First-principles data

When HfVO4 (space group I-4m2) is calculated with PET-OMat-S (machine-learned potential), the V/N is 12.8 Å^3/atom. We ran PET-MAD-S 1.6 (machine-learned potential) on CsGeBr2I (space group Amm2) and found that its enthalpy of formation is -1.26 eV per atom. We ran PBE on Ir$_2$PtNiGe$_4$ (space group Pm) and found that its theoretical density is 12.30 g/cm^3, its mean NN distance is 2.455 Å, its unit cell dimension a is 5.494 Å, its cell length b is 3.669 Å, its c-axis length is 6.218 Å and its β (conventional cell) is 90.05 degrees. We ran PET-OMat-S (machine-learned potential) on Ni$_4$Cu$_5$Sn$_3$ (space group P3m1) and found that its V/N is 13.7 Å^3/atom. We ran LDA on Ge5Sn (space group P2/m) (-1.2% biaxial strain in the (001) plane) and found that its DOS within ~0.4 eV of E$_F$ is 0.068 states/eV per atom. We ran r2SCAN on 1T-TiSe$_2$ (+0.75% equibiaxial strain in (0001)) and found that its calculated energy band gap is 0.00 eV. Experimentally, unstrained TiSe2 (1T, normal state (1x1x1), P-3m1) has a band gap of 0.07 eV (300 K, earlier equilibrium experiments). When cubic cesium hexachlororuthenate (space group Fm-3m) is calculated with PBEsol, the bulk modulus B is 13 GPa. When LiRuZn2 (space group Fm-3m) is calculated with MACE-MPA-0 (machine-learned potential), the enthalpy of formation is -0.10 eV per atom. When CuAu-ordered Ga$_2$PAs (+1% strain applied along the [001] axis) is calculated with PBE+D3(BJ), the V/N is 21.7 Å^3/atom. When KAlTe2 (space group I4/mcm) (+2% biaxial strain in the (001) plane) is calculated with PBE0, the calculated direct gap E$_g$,dir is 3.165 eV. When BaMgF$_2$Br$_2$ (space group Cm) (with the lattice vectors of BaMgF$_2$Cl$_2$) is calculated with PBE0@PBE, the calculated energy band gap is 6.07 eV. We ran rSCAN on VTaGe2Si2 (space group C2) and found that its DOS within ~0.2 eV of E$_F$ is 0.421 states/eV per atom. When h-BN (under an applied pressure of 1 GPa) is calculated with GFN1-xTB (tight binding), the electron effective mass m* is 0.62 mₑ. When Mn$_2$BiCl (space group P3m1) (under an applied pressure of 6 GPa) is calculated with PBEsol+U, the largest atomic spin magnetic moment is 4.008 μB. When LiCuCl$_2$ (space group R-3m) is calculated with HSE06+D4, the calculated energy band gap is 3.96 eV. We ran PBEsol on FePt$_2$Ni (space group P-6m2) and found that its bulk resistivity × MFP, directional mean is 7.181 10⁻¹⁶ Ω m², its (ρλ)_ab is 5.439 10⁻¹⁶ Ω m² and its c-axis resistivity–mean free path product is 19.98 10⁻¹⁶ Ω m².